ordered Ba0.5Ca0.5TiO3 (#146) was studied in r²SCAN, where its mean atomic volume equals 12.3 Å³ per atom.
Tl5Pd2F13 (#139) was studied in HSE, where its theoretical band-gap energy equals 2.50 eV.
PbBiO2I (#62) was studied in r2SCAN+rVV10, where its theoretical density equals 8.58 g cm⁻³, its formation energy ΔEcp relative to the most competing phases equals -60 meV per atom and its atomisation energy per atom equals 3.82 eV/atom.
Within GGA-PBE, BaAsBr (Pnma) is found to have a theoretical density of 5.09 g cm⁻³, a formation energy ΔEcp relative to the most competing phases of 58 meV per atom and an atomisation energy per atom of 3.56 eV/atom.
Within r²SCAN, Na7Cu2Cl11 (P-1) is found to have a theoretical band-gap energy of 0.99 eV.
Na3PS4 (#121) was studied in r2SCAN+rVV10, where its theoretical density equals 2.08 g cm⁻³, its formation energy ΔEcp relative to the most competing phases equals 43 meV per atom and its atomisation energy per atom equals 3.42 eV/atom. In the lab, Na3PS4 (cubic, I-43m) shows a density of 2.2 g/cm³ (approximate value).
Within r2SCAN+rVV10, TlPbBr3 (#148) is found to have an incompressibility of 13 GPa.
Within r²SCAN, V3O5 (#63) is found to have a mean atomic volume of 11.0 Å³ per atom. Experimentally, V3O5 (C2/c) has a volume of 10.17 Å³/atom (diffraction).
Within r²SCAN, Gd2FeSc2Cl4 (#9) is found to have a theoretical density of 4.55 g cm⁻³, a formation energy ΔEcp relative to the most competing phases of 65 meV per atom and an atomisation energy per atom of 4.42 eV/atom.
Within GGA-PBEsol, TlSe-type TlInTe2 (I4/mcm) is found to have a theoretical density of 7.57 g cm⁻³.
BaAu4Al4 (I4/m) was studied in r²SCAN, where its theoretical density equals 9.04 g cm⁻³, its formation energy ΔEcp relative to the most competing phases equals 0 meV per atom, its atomisation energy per atom equals 3.98 eV/atom and its electronic density of states at the Fermi level N(EF) equals 0.18 per eV per atom.
Within r2SCAN+rVV10, Li4Mg3V2N6 (C2/m) is found to have a theoretical density of 3.23 g cm⁻³, a formation energy ΔEcp relative to the most competing phases of 26 meV per atom and an atomisation energy per atom of 4.40 eV/atom.
BaMnZnP2 (I-4m2) was studied in r²SCAN, where its maximum magnetic moment on an individual atom equals 3.78 μB, its saturation magnetic polarisation Js equals 0.00 T and its energy by which FM order is favored over the best competing order equals -264 meV per magnetic atom.
Within r2SCAN+rVV10, BiTe2O5Cl (P4/mmm) is found to have a theoretical density of 7.40 g cm⁻³, a formation energy ΔEcp relative to the most competing phases of 145 meV per atom and an atomisation energy per atom of 3.67 eV/atom.
the O1-NiO2(0001) surface (#164) was studied in HSE06, with the vacuum from r2SCAN+rVV10, where its HSE06 ionization potential equals 9.39 eV and its EA (HSE06) equals 6.91 eV.
LuBiTe3 (#160) was studied in r2SCAN+rVV10, where its theoretical density equals 7.57 g cm⁻³, its formation energy ΔEcp relative to the most competing phases equals 23 meV per atom and its atomisation energy per atom equals 3.82 eV/atom.
BeFeF4 (#63) was studied in PBEsol+U+V, where its PBEsol+U+V d-orbital weight at the VBM equals 92 %, its average U value from linear response theory equals 6.64 eV and its mean linear-response V (metal–ligand) equals 1.32 eV.
Ag2Pd3O8 (#12) was studied in r²SCAN (remark: the magnetic order is undecided), where its maximum magnetic moment on an individual atom equals 0.05 μB, its saturation magnetic polarisation Js equals 0.01 T, its Fermi-level spin polarization magnitude equals 11 % and its energy by which FM order is favored over the best competing order equals 0.3 meV per magnetic atom.
Tl2PbCdSe4 (I222) was studied in r2SCAN+rVV10, where its theoretical density equals 8.25 g cm⁻³, its formation energy ΔEcp relative to the most competing phases equals 72 meV per atom and its atomisation energy per atom equals 2.96 eV/atom.
Within r²SCAN, ZnBeSe2 (#122) is found to have a theoretical density of 4.88 g cm⁻³, a formation energy ΔEcp relative to the most competing phases of 10 meV per atom and an atomisation energy per atom of 3.47 eV/atom.
CaB2O2F4 (#43) was studied in GGA-PBE, where its theoretical band-gap energy equals 6.68 eV.
Within r2SCAN+U, Cs2TlVF6 (Fm-3m) is found to have a ΔHf of -2.95 eV/atom.
Within RPBE against the same mixture, TiSi2O6 (#5) (compare: mixture) is found to have a RPBE reaction energy for formation from the competing phases of -5 meV per atom.
Within r2SCAN+rVV10, RbNbB2O6 (#31) is found to have a mean atomic volume of 13.8 Å³ per atom. When RbNbB2O6 (Pc) is measured, the volume is 13.71 Å³/atom (diffraction).